Simulation summary

formula  symmetry  theory  cell volume per atom [Å³/atom]  lab value
MgV2Pd2  I4/mmm  DFT (PBEsol)  14.6  -
Cs13Fe17O32  I-4  r2SCAN+U  18.4  -
TiGa3Si2  Pmma  r2SCAN meta-GGA  17.1  -
Ti3BO  R-3m  r2SCAN meta-GGA  11.7  -
Ni4AgZn4Al  P4/mmm  r2SCAN+rVV10  12.3  -
CaCSbF  Pm  r2SCAN meta-GGA  19.1  -
Na3Os5Pb2  P2_1/m  r2SCAN meta-GGA  20.9  -
Rb12GaGe4TaS18  Cm  r2SCAN+rVV10  30.4  -
CuCo3O4  P2_1/m  r2SCAN+U  9.8  -
MoSi2  Fddd  r2SCAN meta-GGA  13.3  MoSi2 (I4/mmm): volume = 13.42 Å³/atom (diffraction)
LiMnNiGe  F-43m  r2SCAN meta-GGA  12.3  -
Ru2AgP3  P4_2/mmc  r2SCAN+rVV10  15.1  -